Computed values

Formula; Symmetry; System; Theory; Remark; Result; experiment
MgSnBi2; I-42d; (111)-oriented surface; r²SCAN+rVV10; -; surface energy per unit area 0.5 J m⁻²; -
ZnSnSbAs; Cc; -; r²SCAN+rVV10; -; magnetization M 0.0 μB/atom; -
orthorhombic perovskite SmFeO3; -; -; r²SCAN+U (on a learned potential's structures, which DFT didn't relax again where its forces were small, with any size correction from that potential's own relaxations); here with no correction for the supercell's size; V_O hopping barrier E_mig for the easiest percolating pathway 0.62 eV; -
IrSb2; Pa-3; -; DFT-r2SCAN; -; "mass density 10.80 g/cm^3; signed distance to the hull of all other phases (positive above) 155 meV atom⁻¹; cohesive energy 4.33 eV/atom; DOS(E_F) 0.85 per eV per atom"; IrSb2 (P21/c): density = 10.98 g/cm³ (300 K)
WO3; P21/c; interstitial Co; r²SCAN, against HSE06's band edges; -; "donor level below the CBM 0.39 eV; energy of the defect's acceptor level (E_VBM = 0) 2.91 eV; min(E_T − E_V, E_C − E_T) for the deepest defect level 1.30 eV"; -
AgZn2InTe4; I-4; -; DFT-HSE06; -; computed lowest direct bandgap 1.33 eV; -
Ba3OsN3; P63/m; interstitial H (H_i); DFT-r2SCAN; -; "E_b of one added H atom 0.99 eV; volume occupied by a single inserted H atom -3.4 Å3; M_tot(host cell + one H atom) − M_tot(host cell) 1 μB"; -
pyrochlore Tm2Sn2O7; -; -; DFT-HSE06; -; volume per atom 12 A^3/atom; -
Zr3AsTe3; P63/m; -; r²SCAN+rVV10; -; formation energy per atom -1.1 eV/atom; -
TmCuGa; Imm2; temperature: 1200; PET-OMat, by classical dynamics; -; linear thermal expansivity α averaged over 300–1200 K in MD with a foundation potential 19.0 ×10⁻⁶ K⁻¹; -
SrAl2O4; P21; -; r²SCAN, averaged at 300 K, over all directions; -; direction-averaged hole mass 6.99 m_0; -
Co5Al4Ge; P4/mmm; (001)-oriented surface; BEEF-vdW, on RPBE's structures; -; "H adsorption energy (BEEF-vdW) 0.11 eV; E_ads of CO (BEEF-vdW) -0.48 eV; ΔE_H* − ΔE_CO* (BEEF-vdW) 0.59 eV"; -
ZrPd6Au; P4/mmm; -; DFT-r2SCAN; -; volume per atom 16 A^3/atom; -
Ga5As3Te3; Pmm2; -; DFT-r2SCAN; -; "mass density 5.42 g/cm^3; signed distance to the hull of all other phases (positive above) 18 meV atom⁻¹; cohesive energy 3.10 eV/atom"; -
K2NpO4; I4/mmm; -; DFT-r2SCAN; -; "mass density 5.17 g/cm^3; signed distance to the hull of all other phases (positive above) -76 meV atom⁻¹; cohesive energy 5.21 eV/atom"; -
SnGeO4; I41md; -; DFT-r2SCAN; -; volume per atom 11 A^3/atom; -
Ba2Ag2Sn; Immm; -; DFT-r2SCAN; -; compression modulus 38 GPa; -
Ta4ReAs4; I4/m; (110)-oriented surface; DFT-r2SCAN; -; surface energy per unit area 1.0 J m⁻²; -
trirutile Cr2TeO6; -; start: r²SCAN; G0W0 from r²SCAN; -; "G₀W₀(r²SCAN) bandgap 2.99 eV; minimum spin-conserving direct band gap (r2SCAN+G0W0) 2.99 eV; spin splitting of the conduction band edge (r2SCAN+G0W0) 0.00 eV; quasiparticle spin splitting of the VB edge in r²SCAN-based G_0W_0 0.00 eV"; -
hexagonal UPt3; -; -; DFT-r2SCAN; -; "maximum local magnetic moment 1.75 μB; saturation magnetic polarisation J_s 0.31 T; magnitude of the spin polarisation of the Fermi-level density of states 77 %; energy of the lowest non-ferromagnetic order relative to the ferromagnetic state 15 meV per magnetic atom"; ordered moment = 0.018 μB (hexagonal MgCd3-type, single crystal, for U, neutron diffraction)
La3U2O10; Cm; -; r²SCAN+U; -; computed E_g 1.2 eV; -
RbCu2TaTe4; Ama2; -; r²SCAN+rVV10; -; "flatness of the crystal's equilibrium form 1.98; surface area fraction of the dominant form on the equilibrium crystal shape 38 %; Wulff-shape surface energy Σγ_hkl A_hkl/ΣA_hkl 0.34 J m⁻²; energy of formation of a 5 nm nanocrystal -0.430 eV/atom"; -
Dy3SnSe2; Immm; -; r²SCAN+rVV10; -; compression modulus 75 GPa; -
Sc2Ge3; Immm; -; DFT-r2SCAN; -; "shear modulus 48 GPa; elastic modulus 123 GPa"; -
HfTi2N; P63/mmc; -; DFT-r2SCAN; -; magnetization M 0.0 μB/atom; -
xenotime YPO4; I41/amd; -; r²SCAN+U ΔSCF, scaled to measurement; -; predicted lowest Ce³⁺ 4f → 5d excitation energy 3.91 eV; -
CuBeGaSe3; Cm; element: H; HSE06+D3; -; "average binding energy E_b of H inserted into the lattice voids -0.75 eV; relative volume change on filling with hydrogen 10.0 %; computed band gap after filling with hydrogen 2.25 eV"; -
YZr3N4; C2/m; (101)-oriented surface; DFT-r2SCAN; -; H2O adsorption energy ΔE_ads in the molecular state from r2SCAN -0.68 eV; -
DyCrSe3; Pnma; -; DFT-HSE06; 4f levels left out; computed lowest direct bandgap 0.61 eV; -
Sc2InSe4; Cmcm; -; r²SCAN+rVV10; -; volume per atom 23 A^3/atom; -
KFeF4; Cmcm; (100) surface; r²SCAN+U; -; surface energy per unit area 0.4 J m⁻²; -
Sc2BiSe; R-3m; -; DFT-r2SCAN; -; formation energy per atom -1.3 eV/atom; -